Computed values

DFT-PBE run on tungsten molybdenum silicide (WMoSi4) (No. 12), (100) facet, 11.7 Å thick film (remark: doubtful: it includes the strain energy of another functional's geometry) finished: surface energy γ = 2.48 J/m2
DFT-PBE run on zinc-blende FeN (F-43m), (110) surface, 7.5 Å film (remark: doubtful) finished: surface energy γ = 1.41 J/m2
r2SCAN+SOC run on Hf2TiCN2 (I4/mmm), (110) surface, 8.9 Å film finished: work function φ = 2.57 eV
MEAM (force field) run on Pt-Cu compound PtCu6 (No. 12) finished: polycrystalline shear modulus in the Voigt-Reuss-Hill approximation = 47.77 GPa, VRH Young's modulus = 129.8 GPa, ν (Hill average) = 0.359, longitudinal wave speed c_L in a polycrystal = 4.431 km/s, transverse acoustic velocity v_T in polycrystalline form = 2.078 km/s, Debye characteristic temperature from elastic data = 301.2 K
SevenNet-l3i5 (machine-learned potential) run on VTl2CS (No. 187) finished: formation energy per atom = 0.20 eV per atom
DFT-PBEsol run on CoSi2 (cobalt disilicide), (110)-oriented film, slab thickness of about 9 Å finished: cell parameter a = 3.755 angstrom, b lattice parameter = 5.311 angstrom, average nearest-neighbor distance ⟨d_NN⟩ = 2.287 angstrom, thickness between the outermost atoms = 7.527 angstrom
DFT-PBEsol run on CaGa (Cmcm) finished: cell volume per atom = 24.8 Å³ per atom
DFT-PBE run on Ge2Sn (P-3m1), (10-11) surface, 10.5 Å film, hydrogen-capped finished: work function φ = 4.19 eV
DFT-PBEsol run on ScInGaN3 (P3m1), (11-20) surface, 6.3 Å film finished: IP = 4.57 eV
DFT-PBEsol run on BN (boron nitride) (No. 36), neutral boron interstitial, +1.6% biaxial strain in the (11-20) plane, 32-atom supercell finished: maximum host-atom displacement Δr_max = 0.725 angstrom
PBE+D3(BJ) run on ZnO (zinc oxide) (No. 71), neutral zinc vacancy, biaxially strained by -1% in the (110) plane, supercell of 32 atoms, oxygen-rich (remark: doubtful: it includes the strain energy of another functional's geometry) finished: defect formation energy = 1.27 eV
DFT-PBEsol run on MnP-type platinum silicide(001) surface, 5.9 Å thick film finished: surface energy γ = 1.70 J/m2
SevenNet-l3i5 (machine-learned potential) run on scandium aluminum gallium oxide (Sc3AlGa4O12) (No. 146) finished: transverse acoustic velocity v_T in polycrystalline form = 3.897 km/s, Debye characteristic temperature from elastic data = 592.3 K
DFT (LDA) run on tantalum molybdenum nitride (TaMo3N4), (10-10)-oriented film, slab thickness of about 7 Å finished: work function φ = 4.86 eV
PBE0@PBE run on tungsten molybdenum oxide (WMoO6) (No. 6), 2D slab, number of layers: 1 (remark: doubtful) finished: CBM depth below vacuum = 6.27 eV
optB88-vdW run on InSe (R3m), sheet, 1 layer finished: CBM depth below vacuum = 4.71 eV; vs observed: InSe (layered, R3m): electron affinity = 4.45 eV (few layers)
DFT-PBEsol run on lead tin oxide (PbSn2O3) (No. 11), (010) facet, 3.9 Å thick film finished: IP = 4.99 eV
DFT (LDA) run on GeP (germanium phosphide), 2D slab finished: IP = 5.80 eV
DFT (LDA) run on sodium tantalum niobium oxide (Na2TaNbO6) (No. 146) (remark: doubtful) finished: calculated energy gap = 2.70 eV
DFT-PBE run on HfZrO4 (HZO) (No. 59), neutral hafnium on the zirconium site, supercell size: 48 atoms finished: average displacement of first-nearest-neighbor atoms away from the defect site = -0.006 angstrom, maximum host-atom displacement Δr_max = 0.011 angstrom
r2SCAN+D3(BJ) run on Be2BrCl3 (No. 8) finished: density ρ = 2.458 g/cm3, average nearest-neighbor distance ⟨d_NN⟩ = 2.053 angstrom, cell parameter a = 11.20 angstrom, b lattice parameter = 5.277 angstrom, lattice parameter c = 5.255 angstrom, lattice parameter β (conventional cell) = 117.3 °
MACE-MPA-0 (machine-learned potential) run on matlockite-type lanthanum oxychloride(100) surface, 10.2 Å thick film finished: surface energy γ = 0.71 J/m2
PBE+D3 run on GaInSeTe (No. 160), 2D slab, number of layers: 2 (remark: doubtful: the gap is so narrow that the bands may be inverted) finished: average electron effective mass = 0.13 m_0
DFT-PBEsol run on MgCdSSe(11-20) surface (No. 160), 8.3 Å thick film finished: IP = 6.10 eV